Simulation summary

Within r²SCAN, BaPtIn6 (P4/mmm) is found to have an absorption of a small sphere in water (400 to 700 nm) of 13 μm²/μm³ and an absorption of a small sphere in water (700 to 1350 nm) of 6.0 μm²/μm³. Ca2Ni6SiB (R-3m) was studied in r²SCAN, where its formation energy equals -0.34 eV per atom. Within r²SCAN, rubidium molybdenyl iodate (RbMoO3(IO3)) (Pna21) is found to have an electrons per atom (filled shells, O 2p) of 4.8 and a band centre from the valence band top (filled shells, O 2p) of -2.22 eV. Ba4PdBi2Sb2 (C2/m) was studied in r2SCAN+rVV10, where its calculated least direct gap equals 0.57 eV and its calculated band gap with spin-orbit coupling equals 0.07 eV. Y3NbN4 (Cmmm) was studied in r²SCAN, where its colour CIELAB (L*) equals 52, its colour CIELAB (a*) equals 24, its colour CIELAB (b*) equals 3 and its colour CIELAB (C*) equals 24. Pd3Ag (Pmm2) was studied in r²SCAN, where its nearest neighbours (Ag–Ag) equals 2.75 Å and its nearest neighbours (Pd–Pd) equals 2.75 Å. Sr2AmNbO6 (P21/c) was studied in r2SCAN shifted to the HSE06 gap, where its refractive index at 589 nm (nearly perpendicular to the ab plane) equals 2.14, its refractive index at 589 nm (at 10° from a) equals 2.15 and its refractive index at 589 nm (along b) equals 2.17. As measured, C3H6LiO7P (P-1) has a volume of 9.61 Å³/atom (85 K, diffraction). C3H6LiO7P (P-1) was studied in r2SCAN+rVV10, where its volume equals 9.2 Å³ per atom.